Computed values

RhSnTe (P21/c, #14), +1.5% (010) biaxial strain | r2SCAN | average volume per atom 23.1 A^3/atom
B2 CoGa, under 5 GPa | vdW-DF3-opt2 | average volume per atom 11.3 A^3/atom; vs observed: CoGa (Pm-3m) at ambient pressure: volume = 11.98 Å³/atom (diffraction)
Ga5BP4Sb2 (Pmm2, #25) | PET-OMat-S (machine-learned potential) | average volume per atom 21.7 A^3/atom
gamma-manganese monosulfide (P63mc, #186) | BLYP (remark: not the ground state) | average volume per atom 23.7 A^3/atom; vs observed: MnS (F-43m): volume = 21.95 Å³/atom (diffraction)
LaPdPtGe2 (C2, #5) | r2SCAN | average volume per atom 19.7 A^3/atom
Sc2Cr2CSi2 (C2/m) | SevenNet-l3i5 (machine-learned potential) (remark: doubtful: it relaxed to a cell whose proportions differ from the given one's by over 8%) | average volume per atom 14.0 A^3/atom
V2MoO8 (C2/m, #12), under 8 GPa | HSE06 | average volume per atom 11.8 A^3/atom; vs observed: V2MoO8 (Cmm2) at ambient pressure: volume = 13.18 Å³/atom (diffraction)
InAl3Sb3As (P3m1), -1% biaxial strain in the (11-20) plane | r2SCAN | average volume per atom 28.7 A^3/atom
Ta7Co (Pm-3, #200), -0.75% (001) biaxial strain | r2SCAN | average volume per atom 17.2 A^3/atom
Sc4SbTe3S (Cm, #8) | SevenNet-l3i5 (machine-learned potential) | average volume per atom 26.5 A^3/atom
DyCu2Si2 (I4/mmm, #139), uniaxial strain ε = -1% along [001] | PBEsol | average volume per atom 15.2 A^3/atom
copper zinc tin sulfide (Cu2ZnSnS4) (C2, #5) | PET-OMat-S (machine-learned potential) | average volume per atom 20.3 A^3/atom; vs observed: Cu2ZnSnS4 (I-4): volume = 20.02 Å³/atom (293 K, diffraction)
Cs2ScAlF4Cl4 (I4/mmm) | PET-MAD-S 1.6 (machine-learned potential) | average volume per atom 22.5 A^3/atom
YZnGa (Imm2, #44) | r2SCAN | average volume per atom 20.0 A^3/atom
LaCoNb2O7Cl (P4/mmm, #123) | r2SCAN | average volume per atom 14.7 A^3/atom
V5Mn4Cu (P4/mmm, #123), under 3 GPa | SevenNet-l3i5 (machine-learned potential) | average volume per atom 11.9 A^3/atom